First-principles data

| Compound | Symmetry | Case | Method | Average volume per atom [A^3/atom] | observed |
|---|---|---|---|---|---|
| Pb4Pt | P4/nbm, No. 125 | -0.75% biaxial strain in the (100) plane | SevenNet-0 (machine-learned potential) | 29 | unstrained Pb4Pt (P4/nbm): volume 26.55 Å³/atom (diffraction) |
| InY2N3 | I4/mmm, No. 139 | - | GGA-PBEsol | 14 | - |
| beta-brass (CuZn) | Pm-3m | -1.2% biaxial strain in the (110) plane | SevenNet-l3i5 (machine-learned potential) | 13 | unstrained CuZn (Pm-3m): volume 12.77 Å³/atom (diffraction) |
| Al2LuLaO6 | P-3m1, No. 164 | - | MACE-MPA-0 (machine-learned potential) | 12 | - |
| AlInTe3 | R-3, No. 148 | - | WC | 30 | - |
| MnSe | P63/mmc, No. 194 | - | r²SCAN | 20 | MnSe (P63mc): volume 24.70 Å³/atom (diffraction) |
| TaTi2HfSi4 | Pmmm, No. 47 | at 12 GPa | GGA-PBEsol | 14 | - |
| TaN | P63/mmc, No. 194 | - | r²SCAN | 11 | volume 9.89 Å³/atom (diffraction) |
| Al6CuAg | P4/mmm, No. 123 | +1.6% biaxial strain in the (001) plane | EAM (force field) | 16 | - |
| TiCaO3 | R-3, No. 148 | - | PET-OMAD-S (machine-learned potential) | 12 | TiCaO3 (Pnma): volume 11.17 Å³/atom (diffraction) |
| AlB3N4 | Pmm2, No. 25 | at 1 GPa | GFN1-xTB (tight binding) | 11 | - |
| GaTiLa2O6 | P4/mmm, No. 123 | - | DFT-LDA | 11 | - |
| Zn2HgMgS4 | P3m1, No. 156 | P3m1 order with 40% unlike pairs | r²SCAN | 22 | - |
| PtHfS4 | P2/m, No. 10 | - | PBE+D3(BJ) | 20 | - |
| Lu4AsPSe3 | P-6m2, No. 187 | - | PET-MAD-S 1.6 (machine-learned potential) | 26 | - |
| CuAl3 | Pm-3m, No. 221 | - | WC | 15 | - |